Computed values

formula & symmetry & case & method & remark & result & measured \\
\hline
ordered GaP$_{0.5}$As$_{0.5}$ & Cm & - & PBEsol0 & - & theoretical bandgap energy 2.6 eV & GaP0.5As0.5 (alloy, F-43m): band gap 2.05 eV \\
PbGeO$_3$ & C2/m & neutral O vacancy defect (Vac$_{O}$) (next to 2 Ge), 30-atom cell & hybrid DFT (HSE06) & - & theoretical energy separation between the highest filled and lowest empty states 0.819 eV & - \\
ordered GaSe$_{0.5}$S$_{0.5}$ & - & nanosheet & DFT (PBEsol) & - & lattice parameter along the a axis 3.681 Å; b 9.787 Å; mean NN distance 2.396 Å; geometric thickness (center to center of the outermost atoms) 3.107 Å; average distance from Ga to its 4 nearest neighbors 2.428 Å & - \\
LaGaSc$_2$O$_6$ & R3 & neutral Sc vacancy defect (Vac$_{Sc}$) (site 1 of 2), 40-atom cell & DFT (PBE) & - & total magnetization of the cell 3 μB; maximum local spin moment 0.325 μB & - \\
IrNiSi$_2$ & Pmn2$_1$ & - & PET-OMAD-S (machine-learned potential) & - & cell volume per atom 13 A^3/atom & - \\
NbVO5 & Cm & (010) surface, 5.6 Å film & RPBE & doubtful: it includes the strain energy of another functional's geometry & surface energy per unit area 0.3 J/m² & - \\
IrRh2Co3 & P1 & - & DFT (r2SCAN) & - & DOS within ~0.4 eV of E$_F$ 0.943 states/eV per atom; near-E$_F$ spin polarization -26.99 %; maximum local spin moment 2.164 μB & - \\
GaBP2 & R3m & (11-20) surface, 5.2 Å film & DFT-LDA & - & mean NN distance 2.019 Å; film thickness (nucleus to nucleus) 4.210 Å; shortest nearest-neighbor distance 1.917 Å & - \\
half-Heusler VCoSb & - & Mo incorporated on the vanadium sublattice (Mo$_{V}$), 1 in 8 & DFT (PBEsol) & - & substitution energy E$_{sub}$ 1.0 eV & - \\
ordered Hg$_{0.5}$Zn$_{0.5}$Se (11$\bar{2}$0) & P3m1 & 4.1 Å film & DFT (PBEsol) & - & ionization potential (IP) 5.8 eV & - \\
Li$_5$Al$_4$ & P$\bar{3}$m1 & - & SevenNet-0 (machine-learned potential) & - & cell volume per atom 16 A^3/atom & - \\
MgO & - & (110) slab, about 10 Å thick & HSE06@PBE & - & electron affinity (EA) 2.3 eV & - \\
NiZnAl$_2$ (1 0 0) & P2$_1$/m & 6.2 Å film & DFT (PBE) & - & mean NN distance 2.512 Å; film thickness (nucleus to nucleus) 4.965 Å; shortest nearest-neighbor distance 2.446 Å & - \\
FeI$_2$ & P$\bar{3}$m1 & nanosheet, 1 layer & r2SCAN+rVV10 & - & WF 5.0 eV & - \\
Y$_2$Sc$_2$InN$_5$ (1 0 0) & C2/m & 19.2 Å film & hybrid DFT (HSE06) & - & theoretical bandgap energy 0.3 eV & - \\
V3MoO6 & R3 & - & r2SCAN+rVV10 & doubtful: the run may have ended in a false, metastable or unconverged electronic or spin state & net magnetization 0.6 μB/atom & - \\
La$_3$Sc$_2$InN$_6$ & P3m1 & neutral N vacancy defect (Vac$_{N}$) (site 6 of 6), 36-atom cell, from the pure elements & MACE-MPA-0 (machine-learned potential) & - & formation energy 1.8 eV & - \\
wurtzite GaSb & P63mc & (10-10) surface, 7.5 Å film & LAK & - & ionization potential (IP) 4.7 eV & GaSb (F-43m): ionisation energy 4.8 eV (photoemission threshold) \\
monoclinic As$_2$Se$_3$ & - & - & r2SCAN+D3(BJ) & - & cell volume per atom 26 A^3/atom & volume 25.93 Å³/atom (diffraction) \\
KF & - & (001) slab, about 14 Å thick & DFT (r2SCAN) & - & theoretical bandgap energy 6.0 eV & - \\
ScTeCl & - & nanosheet, under +1% of biaxial strain in its plane & RPBE & doubtful & electron affinity (EA) 3.6 eV & - \\
Hf$_2$ZrS$_6$ & P$\bar{3}$1m & nanosheet, 1 layer & SevenNet-0+D3(BJ) (machine-learned potential) & - & ΔE$_f$ -1.6 eV atom⁻¹ & - \\
CaCdI4 & P2/m & - & PBE+D3(BJ) & - & incompressibility 15 GPa & - \\
α-CsCl (1 1 0) & - & 11.5 Å film & DFT-LDA & - & ionization potential (IP) 5.5 eV & CsCl (Pm-3m): ionisation energy 7.71 eV (photoelectric threshold) \\